the learned potential PET-OMATPES, at its own relaxed structure and not DFT's gives Fe₁₅Th₂Ti₂ (R3̄m) a mean atomic volume of the MLFF-optimized structure of 14.45 Å³ per atom, a formation energy ΔEf with structures relaxed and evaluated by a machine-learned interatomic potential of -0.040 eV/atom and a ML-potential decomposition energy (negative if stable, all structures relaxed with the same potential) of 37 meV/atom.
DFT (PBE) predicts that Ag₂S₂SeSn (Cc) has a volume per atom of 26 Å³ per atom.
DFT (PBE) gives Cl₂NTi₂ (P3̄m1) a mass per unit volume of 3.47 g/cc, an energy above the convex hull of competing phases of -49 meV/atom, a cohesive energy per atom of 5.41 eV/atom and a D(EF) of 0.31 per eV per atom.
r2SCAN meta-GGA gives GeMnNi₂ (I4/mmm) an incompressibility of 166 GPa.
r2SCAN+rVV10 predicts that CFe₂Ti (P4/nmm) has a mass per unit volume of 6.38 g/cc, an energy above the convex hull of competing phases of 100 meV/atom, a cohesive energy per atom of 6.03 eV/atom and a D(EF) of 0.55 per eV per atom.
r2SCAN+U predicts that NaNiO2 (Cmcm) has a magnetic moment of 0.0 μ_B/atom.
HSE06 hybrid DFT predicts that Au₂O₁₁Se₄ (C2/c) has a computed min. direct gap of 3.33 eV and a computed E_gap with SO coupling of 3.14 eV.
r2SCAN+rVV10 predicts that NbOTe (P4/nmm) has a volume per atom of 19 Å³ per atom.
DFT (PBE) gives TiCoGa (Pnma) an incompressibility of 140 GPa.
In experiments on O5Ta2 (Amm2), the band gap is 4.0 eV (powder, diffuse reflectance). HSE06 hybrid DFT predicts that O₅Ta₂ (Pmmn) has a computed band gap of 3.9 eV.
r2SCAN+D4 gives BiI₂S₂Sc (P2₁/m) a magnetic moment of 0.0 μ_B/atom.
PBE0 predicts that BeF₆Hf (Fm3̄m) has a computed min. direct gap of 10.47 eV, a mass per unit volume of 4.75 g/cc and an energy above the convex hull of competing phases of 114 meV/atom.
HSE06 hybrid DFT predicts that F₇K₆ (P1̄) has a computed min. direct gap of 3.21 eV.
r2SCAN meta-GGA predicts that C₂TaTi₂ (P6₃/mmc) has a formation energy per atom of -0.8 eV/atom.
r2SCAN+rVV10 predicts that Mg₃MnTe₄ (Pnma) has a magnetic moment of 0.0 μ_B/atom.
r2SCAN+rVV10 predicts that Cs2Zn2BeSe4 (C222) has a mass per unit volume of 4.92 g/cc, an energy above the convex hull of competing phases of 18 meV/atom and a cohesive energy per atom of 3.28 eV/atom.
DFT (PBE) gives SbBO3 (C2) a computed band gap of 3.8 eV.
DFT (PBE) predicts that B₆TaTi₂ (R3̄m) has an incompressibility of 272 GPa.
When OSZr (P213) is measured, the density is 4.87 g/cm³ (cubic). r2SCAN meta-GGA predicts that cubic OSZr has a mass per unit volume of 4.94 g/cc, an energy above the convex hull of competing phases of -31 meV/atom and a cohesive energy per atom of 6.63 eV/atom.
r2SCAN meta-GGA predicts that Mn2FeIrSi (P21) has a magnetic moment of 1.3 μ_B/atom.
r2SCAN+rVV10 gives AsBeLi (P4/nmm) a formation energy per atom of -0.6 eV/atom.
HSE06 hybrid DFT gives ReIrGa2Al2 (F222) a computed min. direct gap of 2.09 eV.
r2SCAN+rVV10 predicts that hexagonal Bi₂Ge₂Te₅ (P3̄m1) has a volume per atom of 31 Å³ per atom.
r2SCAN meta-GGA predicts that B₂BaO₆Si (P2₁/c) has a r2SCAN electronic dielectric constant of 2.86.
DFT (PBE) predicts that CsRuP (P4/nmm) has a volume per atom of 34 Å³ per atom.
As measured, Cl4CsGa (Pnma) has a volume of 31.91 Å³/atom (diffraction). optB86b-vdW predicts that Cl₄CsGa (P2₁/m) has a volume per atom of 31 Å³ per atom.
r2SCAN meta-GGA predicts that BaBrHO (Pnma) has a mass per unit volume of 4.43 g/cc, an energy above the convex hull of competing phases of -47 meV/atom and a cohesive energy per atom of 4.35 eV/atom.
DFT (PBE) predicts that Ge3As4O12 (P-43m) has a computed min. direct gap of 2.88 eV.
r2SCAN meta-GGA predicts that MnIn3P3Se (R3m) has a formation energy per atom of -0.5 eV/atom.
When OPd (P42/mmc) is measured, the formation enthalpy is -112 kJ/mol. r2SCAN meta-GGA gives palladinite (OPd) (NSP calculation) a formation energy per atom of -0.6 eV/atom.
HSE06 hybrid DFT gives AgC₃N₃Rb (C222) a computed band gap of 3.0 eV.
Experimentally, AlCaF6Li (P-31c) has an optical gap of 10.7 eV (optical absorption edge). DD-r2SCANH gives AlCaF₆Li (P312) a computed band gap of 14.2 eV.